Experiment gives TiZn3 (Pm-3m) a volume of 15.20 Å³/atom (diffraction). At the DFT (PBEsol) level, L12 TiZn3 [Pm-3m] shows a volume of 14.4 Å³/atom.

According to MEAM (force field), MnCoNi2 [#47] (+1% biaxial strain parallel to (010)) has a volume of 11.4 Å³/atom.

According to DFT (PBE), TiV2NbO8 [#35] has a volume of 10.8 Å³/atom.

At the PET-MAD-S 1.6 (machine-learned potential) level, Mo3Nb3Al2C4 [P-3m1] (-1.5% uniaxial strain along [11-20]) shows a volume of 12.9 Å³/atom.

At the SevenNet-l3i5 (machine-learned potential) level, CuSbSeTe [#156] shows a volume of 27.1 Å³/atom.

According to MACE-MPA-0 (machine-learned potential), IrCoNi2Si4 [#6] has a volume of 12.7 Å³/atom.

As measured, unstrained ZrN (Fm-3m) has a volume of 11.99 Å³/atom (diffraction). According to optB88-vdW, rock-salt ZrN [#225] (-0.75% axial strain in the [001] direction) has a volume of 12.2 Å³/atom.

At the PBE+U level, CaGdPt2B2 [Pmc21] shows a volume of 17.4 Å³/atom.

According to rev-vdW-DF2, ZrH4 [Cmcm] has a volume of 10.0 Å³/atom.

According to DFT (PBE), ZnMn2Se4 [#227] has a volume of 21.7 Å³/atom.

At the DFT (PBE) level, SrAl2SnO6 [Imm2] (at 3 GPa) shows a volume of 10.6 Å³/atom.

At the PET-OMat-S (machine-learned potential) level, PtNi3SiGe3 [#6] shows a volume of 14.1 Å³/atom.

Experimentally, ZrSiO4 (I41/amd) has a volume of 10.99 Å³/atom (diffraction). According to rigid-ion Morse (force field), ZrSiO4 [#36] has a volume of 24.4 Å³/atom.

At the MACE-MPA-0 (machine-learned potential) level, ordered Ba0.5Sr0.5Sn0.75Si1.25 [#8] (-1% biaxial strain parallel to (001)) shows a volume of 27.8 Å³/atom.

As measured, LuAu (Pm-3m) has a volume of 21.35 Å³/atom (diffraction). According to DFT (PBE), B2 LuAu has a volume of 22.1 Å³/atom.

When FeB2 (P6/mmm) is measured, the volume is 8.12 Å³/atom (diffraction). According to PET-OMat-S+D3(BJ) (machine-learned potential), FeB2 [#62] has a volume of 7.0 Å³/atom.